DFT results

1. NbZr4C4 [I4/m, tetragonal]: DFT (r2SCAN) V/N 14.1 Å3/atom
2. InGeS3 [R-3]: r2SCAN+rVV10 V/N 22.3 Å3/atom
3. Mg3Ag6Ga [P21/m]: DFT (r2SCAN) V/N 17.5 Å3/atom
4. Ag3PrSe3 [P-31m, trigonal]: hybrid DFT (HSE06) V/N 25.0 Å3/atom
5. mullite-type Al5O9B: hybrid DFT (HSE06) V/N 10.9 Å3/atom; vs measured: volume 10.91 Å³/atom (diffraction)
6. idealized high-cristobalite GaPO4: DFT-PBEsol V/N 18.8 Å3/atom; vs measured: GaPO4 (P3121): volume 12.74 Å³/atom (293 K, diffraction)
7. Y4GeS3 [Pm-3m]: DFT (r2SCAN) V/N 22.3 Å3/atom
8. Mo2MgO4 [I-4m2, tetragonal]: DFT (r2SCAN) V/N 10.7 Å3/atom
9. ZnK2O2 [Ibam, orthorhombic]: hybrid DFT (HSE06) V/N 16.9 Å3/atom
10. In2CaSb2 [P6_3/mmc, hexagonal]: r2SCAN+rVV10 V/N 31.7 Å3/atom
11. Y3SiTe2 [Immm, orthorhombic]: r2SCAN+rVV10 V/N 27.9 Å3/atom
12. SrP [P-62m, hexagonal]: DFT (r2SCAN) V/N 28.5 Å3/atom; vs measured: volume 28.14 Å³/atom (diffraction)